According to WC, a (10-10) slab of Y-Pd-Zn compound YPdZn (P-62m) (18.7 Å thick film) has a density of states within about 0.2 eV of the Fermi energy of 0.711 states/eV per atom.
At the LDA level, SrZnO2 (strontium zinc oxide) (P3121) shows a volume per atom of 14.5 Å³ per atom. In experiments on SrZnO2 (Pnma), the volume is 13.90 Å³/atom (diffraction).
At the HSE06 level, a gallium atom occupying a mercury lattice site (GaHg) in HgCu2SiSTe3 (Cm) (substituted fraction x = 1/4) shows a calculated gap between the highest occupied and lowest unoccupied levels of 0.000 eV.
According to PBEsol, a (110) slab of Ca-La-Zn-In compound CaLaZnIn (F-43m) (10.7 Å thick film) has a surface energy σ of 0.82 J/m².
At the MACE-MPA-0 (machine-learned potential) level, La substituting for Ba in Ba2BiTaO6 (R-3) (1 in 8) shows a ΔE_sub of -0.85 eV.
According to optB88-vdW, a neutral gallium-on-indium antisite defect (GaIn) (site 3 of 3) in Ga5In3Se6S2 (P3m1) (48-atom supercell, elemental reference states) (remark: doubtful: it includes the strain energy of another functional's geometry) has a formation energy of -0.39 eV.
According to HSE06, Zn4Rh2GeSi (P-6m2) has a calculated energy gap of 0.00 eV.
According to HISS, a (101) slab of Ag2HgBr4 (silver mercury bromide) (I-42m) (16.1 Å thick film) has a VBM depth below vacuum of 7.82 eV.
At the optB86b-vdW level, Ga substituting for Ge (next to 3 Si and 1 Sn) in SnGe2Si5 (Pm) (1 in 8) (remark: doubtful: it includes the strain energy of another functional's geometry) shows a ΔE_sub of 0.32 eV.
According to mBEEF, ZnGeSbP (I212121) has an E_form of -0.07 eV per atom.
At the SevenNet-0 (machine-learned potential) level, trigonal Rb2GeF6 shows a bulk modulus of 20 GPa.
According to HSE12s, a (010) slab of Ni-Cu-Al compound NiCu5Al6 (Cmmm) (6.2 Å thick film) (remark: doubtful: it includes the strain energy of another functional's geometry) has a surface energy σ of 0.89 J/m².
At the r2SCAN level, a (101) slab of Zr4PtSi (zirconium platinum silicide) (P4/mcc) (8.3 Å thick film) shows an average nearest-neighbour interatomic distance of 2.731 angstrom, a vertical distance between the film's topmost and bottommost nuclei of 6.746 angstrom and a minimum nearest-neighbour distance of 2.605 angstrom.
According to vdW-DF2, the ordered Mg0.5Hg0.5S (100) surface (Pna21) (14.2 Å thick film) (remark: doubtful: it includes the strain energy of another functional's geometry) has a surface energy σ of 0.51 J/m².
According to PET-OMat-S (machine-learned potential), a neutral C vacancy in CaPt2B2C (I4/mmm) (30-atom cell, from the pure elements) has a formation energy of 1.22 eV.
According to HSE06, a (010) slab of OsBiSe (osmium bismuth selenide) (P21/c) (16.0 Å thick film) has a calculated energy gap of 0.42 eV.
At the HSEsol level, C substituting for N (site 2 of 2) in TaWN (P31m) (1 in 9) shows a density of states within about 0.4 eV of the Fermi energy of 0.348 states/eV per atom.
At the PET-OMat-S (machine-learned potential) level, Ag2Y2Te3S (Cm) shows a volume per atom of 27.8 Å³ per atom.
According to r2SCAN+D4+SOC, Al substituting for B in LaBS3 (C2/m) (1 in 8) has a calculated largest spacing between adjacent energy levels near the Fermi level of 2.193 eV and a calculated gap between the highest occupied and lowest unoccupied levels of 2.193 eV. Measurements on undoped LaBS3 (Pna21) find a band gap of 2.9 eV (powder, diffuse reflectance).
According to r2SCAN, a (010) slab of Co-Pd-Ni compound Co3PdNi6 (P21/m) (5.2 Å thick film) has a net magnetic moment μ of 1.08 μB per atom.
According to r2SCAN, a (11-20) slab of KIrS2 (potassium iridium sulfide) (R-3m) (9.3 Å thick film) has an average nearest-neighbour interatomic distance of 2.518 angstrom, a vertical distance between the film's topmost and bottommost nuclei of 8.551 angstrom and a minimum nearest-neighbour distance of 2.252 angstrom.
According to vdW-DF-cx, Ni substituting for Ir in SrCaIr2Si2 (P4mm) (1 in 8) (remark: doubtful: it includes the strain energy of another functional's geometry) has a ΔE_sub of 0.76 eV.
According to PBEsol+SOC, Y4Zn3Ga (R-3m) has a density of states within about 0.4 eV of the Fermi energy of 0.821 states/eV per atom.
At the r2SCAN level, a neutral magnesium vacancy (VMg) (site 1 of 2) in Mg3Pb4Se7 (magnesium lead selenide) (C2/m) (42-atom supercell, elemental reference states) shows a formation energy of 3.40 eV.